Simulation summary

rock salt vanadium nitride was studied in revTPSS, where its volume equals 8.7 Å³ per atom. Experiment gives VN (Fm-3m) a volume of 8.79 Å³/atom (diffraction).
BiPS$_4$ (bismuth thiophosphate) (space group Ibca, no. 73) was studied in vdW-DF-cx, where its volume equals 23.3 Å³ per atom. Experimentally, it has a volume of 24.13 Å³/atom (diffraction).
monoclinic samarium phosphate was studied in BLYP, where its volume equals 12.6 Å³ per atom. When it is measured, the volume is 11.76 Å³/atom (diffraction).
CaZn$_2$N$_2$ (space group P$\bar{3}$m1, no. 164) was studied in optB86b-vdW, where its volume equals 12.3 Å³ per atom.
Within r²SCAN+D3, chalcopyrite copper gallium sulfide (space group I$\bar{4}$2d, no. 122) is found to have a volume of 18.3 Å³ per atom. Experiment gives it a volume of 18.72 Å³/atom (diffraction).
Within rVV10, RTP (rubidium titanyl phosphate) is found to have a volume of 14.3 Å³ per atom. In experiments on RbTiO(PO4) (Pna21), the volume is 13.91 Å³/atom (293 K, diffraction).
TlCr$_5$Se$_8$ (space group C2/m, no. 12) was studied in B3LYP, where its volume equals 23.2 Å³ per atom. In the lab, it shows a volume of 20.76 Å³/atom (diffraction).
Within r²SCANh, Tl$_2$Te (thallium(I) telluride) (space group C2/c, no. 15) is found to have a volume of 34.9 Å³ per atom. In experiments on Tl2Te (C2/c), the volume is 32.68 Å³/atom (293 K, diffraction).
Bi$_3$O$_4$Cl (space group C2/c, no. 15) was studied in rVV10, where its volume equals 18.1 Å³ per atom. In the lab, it shows a volume of 18.66 Å³/atom (293 K, diffraction).
Heusler Ni$_2$NbGa (space group Fm$\bar{3}$m, no. 225) was studied in r²SCAN-L, where its volume equals 13.2 Å³ per atom.
Within r2SCAN meta-GGA, MnNb$_2$O$_6$ (manganese niobate) (space group Pbcn, no. 60) is found to have a volume of 11.7 Å³ per atom. In experiments on it, the volume is 11.73 Å³/atom (diffraction).
Within HSE06 hybrid DFT, MgCu$_2$ Laves phase is found to have a volume of 14.7 Å³ per atom. As measured, it has a volume of 14.42 Å³/atom (diffraction).